tetragonal AuCu3As2 (P-4m2, No. 115) / DFT (LDA) / density of states within about 0.2 eV of the Fermi level: 0.342 states/eV per atom
monoclinic MnFeP2S6 (C2, No. 5) / optB88-vdW / density of states within about 0.2 eV of the Fermi level: 0.691 states/eV per atom / spin polarisation near the Fermi level: -7.73 % / largest spin moment on one atom: 4.063 μB
trigonal CuZnO2 (P3m1, No. 156) / DFT (PBEsol) / energy of formation: -0.91 eV/atom
marcasite-type RuSb2, +1.2% isotropic strain within the (001) plane / PET-MAD-S 1.6+D3(BJ) (machine-learned potential) (remark: without LO-TO splitting) / top optical phonon: 232 cm-1
orthorhombic Pb4Sn2P2O13 (Imm2, No. 44) / DFT (PBE) / theoretical smallest direct gap: 1.459 eV
trigonal ordered CdS0.5Se0.5 (P3m1, No. 156), +1.5% uniaxial deformation along [0001], cell otherwise fixed / DFT (PBE) / mean distance to the nearest neighbour: 2.615 Å / shortest distance from Se to its first shell of neighbours: 2.669 Å / longest distance from Se to its first shell of neighbours: 2.710 Å
NaCl-type GaN / MACE-MPA-0 (machine-learned potential) (remark: without LO-TO splitting) / top optical phonon: 137 cm-1; vs lab value: GaN (F-43m): highest zone-centre phonon 552 cm⁻¹
Li2GeO3 (Cmc21), +1% biaxial strain in the (010) plane, other dimensions held / rigid-ion Morse (force field) / energy relative to the unstrained cell: 0.882 meV/atom / mean in-plane stress, positive in tension: 1.258 GPa
monoclinic InScAl2O6 (P21/c, No. 14), +1% isotropic strain within the (001) plane / PET-MAD-S 1.6 (machine-learned potential) (remark: without LO-TO splitting) / top optical phonon: 803 cm-1
alpha-CsPbBr3, -0.8% [111] uniaxial strain / DFT (PBE) / volume: 43.3 Å³/atom; vs lab value: unstrained CsPbBr3 (Pm-3m): volume 40.45 Å³/atom (diffraction)
orthorhombic InAl2As3 (Imm2, No. 44), in the unit cell of InAl2P3 / DFT (PBEsol) (remark: doubtful) / static permittivity: 11.9
Ba2HgH6 (I4/mmm) / hybrid DFT (HSE06) / theoretical band gap: 1.03 eV
orthorhombic ordered Sn0.75Si0.25O2 (Cmmm, No. 65), +2% isotropic strain within the (100) plane / BLYP / hole mass (harmonic mean over directions): 1.703 m_e
tetragonal ordered MgS0.5Te0.5 (P4/mmm, No. 123), at 2 GPa / HSE06@PBE / theoretical band gap: 1.77 eV
monoclinic ordered Mg0.25Cd0.75S0.5Se0.5 (Cm, No. 8), -3% (001) biaxial strain, out-of-plane dimension fixed / SevenNet-l3i5+D3(BJ) (machine-learned potential) / energy relative to the unstrained cell: 17.20 meV/atom / mean in-plane stress, positive in tension: -3.734 GPa
YInGa4Al2N8 (Pm), +2.4% uniaxial strain along [100], other dimensions held / DFT (LDA) / hole mass (harmonic mean over directions): 0.858 m_e
monoclinic ordered AgBr0.5I0.5 (C2/m, No. 12), +2.4% [010]/[100] shear strain / PBE+D3(BJ) / mean electron mass: 0.18 m_e
CuAu-ordered InGaP2 (P-4m2) / SCAN / volume: 22.8 Å³/atom
rhombohedral ordered In0.5Ga0.5Se (R3m, No. 160), +2.4% [11-20] uniaxial strain / SevenNet-l3i5+D3(BJ) (machine-learned potential) / energy relative to the unstrained cell: 2.247 meV/atom / uniaxial stress, positive in tension: 1.109 GPa
trigonal Zn2MgBr6 (P-3m1, No. 164) / HSE06@PBE / theoretical band gap: 3.61 eV
cubic PtInTl (F-43m, No. 216), in the unit cell of PtInAl / PET-OMAD-S (machine-learned potential) (remark: without LO-TO splitting) / top optical phonon: 180 cm-1
hexagonal ordered W0.5Mo0.5Te2 (P-6m2, No. 187), +3% isotropic strain within the (0001) plane / PBE0@PBE / theoretical smallest direct gap: 1.846 eV
Ca3ZnO4 (Pm-3m) / DFT (PBEsol) (remark: doubtful: it includes the strain energy of another functional's geometry) / energy of formation: -2.56 eV/atom
trigonal In4Al2NSb5 (P3m1, No. 156) / DFT (r2SCAN) / density of states within about 0.4 eV of the Fermi level: 0.098 states/eV per atom
orthorhombic NaBF4 / DFT (LDA) (remark: doubtful: it includes the strain energy of another functional's geometry) / energy of formation: -3.18 eV/atom; vs lab value: formation enthalpy -1844.7 kJ/mol (298 K)
trigonal ordered Cd0.5Zn0.5S (P3m1, No. 156), +1% [11-20] uniaxial strain / PET-OMAD-S (machine-learned potential) / volume: 22.0 Å³/atom
trigonal ordered In0.5Ga0.5Sb0.5As0.5 (P3m1, No. 156) / DFT (PBEsol) / density of states within about 0.2 eV of the Fermi level: 0.117 states/eV per atom
MgPbSSe (P3m1) / DFT (LDA) / lowest optical phonon at the zone centre (negative if imaginary): 24.39 cm⁻¹
monoclinic GaAsS2Se2 (Pm, No. 6) / PBE+D3(BJ) / energy of formation: -0.19 eV/atom
tetragonal ordered Sc0.5Ga0.5N (P4/mmm, No. 123), +1% isotropic strain within the (100) plane / SCAN / theoretical band gap: 0.00 eV
orthorhombic TiTaGe2 (Pmm2, No. 25) / MACE-MPA-0 (machine-learned potential) / bulk modulus: 149 GPa
HfZrO4 (Pmmn), -3% biaxial strain in the (001) plane, other dimensions held / revTPSS / mean electron mass: 0.96 m_e